Simulation summary

crystal, symmetry, system, lab value, method, average volume per atom [A^3/atom]
NdAgAs₂, "P4/nmm, tetragonal", -, NdAgAs2 (Pmmn): volume = 21.34 Å³/atom (diffraction), DFT-PBE, 21.9
manganous fluoride, "I4/mcm, tetragonal", -, MnF2 (P42/mnm): volume = 13.11 Å³/atom (diffraction), DFT-PBE, 12.1
ordered Ge₀.₅Si₀.₅O₂, "P3₁21, trigonal", -, -, DFT-PBE, 13.8
GdTiSi, "P4/nmm, tetragonal", -, -, DFT-PBE, 20.9
InSnI2Cl, Cm, -, -, HSEsol, 42.7
molybdenum(III) fluoride, "Fd-3m, cubic", -, MoF3 (Pm-3m): volume = 14.81 Å³/atom (diffraction), r2SCAN+U, 21.1
RhSn₄, "Pmmn, orthorhombic", -, -, DFT-PBE, 25.2
Th2MnAl4, Cmcm, -, -, DFT-PBE, 21.9
Hf₃As₂Te₂, "R-3m, rhombohedral", -, -, r2SCAN+rVV10, 24.7
LiBi(CO₃)₂, "C2, monoclinic", -, -, DFT-HSE06, 12.0
CsRuCl₆, "R-3m, rhombohedral", -, -, r2SCAN+rVV10, 28.0
TaVMoOs, "F-43m, cubic", -, -, DFT-r2SCAN, 15.1
LiLaS2, R-3m, -, -, DFT-r2SCAN, 23.2
HfVMo, Imma, -, -, DFT-r2SCAN, 17.0
Li₃CuMg₂Se₄, "I-42m, tetragonal", -, -, DFT-HSE06, 20.7
Ag2PbWO6, R3, -, -, DFT-r2SCAN, 14.0
MnFeCo₄Si₂, "P4/mmm, tetragonal", -, -, DFT-r2SCAN, 10.9
FrAgAt₂, "I4/mcm, tetragonal", -, -, r2SCAN+rVV10, 42.7
Ca₃Co₂O₆, "C2/c, monoclinic", -, -, r2SCAN+U, 11.2
HgPt2I6, P-1, no spin, -, r2SCAN+rVV10, 35.1
RbTaSe₃, "P6₃mc, hexagonal", -, -, r2SCAN+rVV10, 28.5
BaPt(BO₃)₂, "R-3, rhombohedral", -, -, r2SCAN+rVV10, 12.4
ScIrInAl₄, "P4/mmm, tetragonal", -, -, DFT-r2SCAN, 17.9
Ba₁₂Ho₇AlO₂₄, "P2, monoclinic", -, -, DFT-HSE06, 17.7